crystal; symmetry; method; formation energy [eV per atom]; experimental value
Ag3CuF6; P-3m1; DFT-r2SCAN; -1.35; -
RbAcSnO4; I4mm; r2SCANh; -2.46; -
Na4LiAl2P; P-6m2; LAK; -0.26; -
LaFeSb3; Pbcm; DFT-r2SCAN; -0.55; -
hexagonal MgB2; -; DFT-r2SCAN; -0.18; formation enthalpy = -13.3 kcal/mol (298 K)
Mg5I2O12; R-3; DFT-r2SCAN; -1.76; -
RbCdBr3; I4/mcm; DFT-r2SCAN; -1.44; RbCdBr3 (Pnma): formation enthalpy = -727 kJ/mol (by solution calorimetry)
Ba2MnNbO6; C2/c; r2SCAN+U; -3.00; -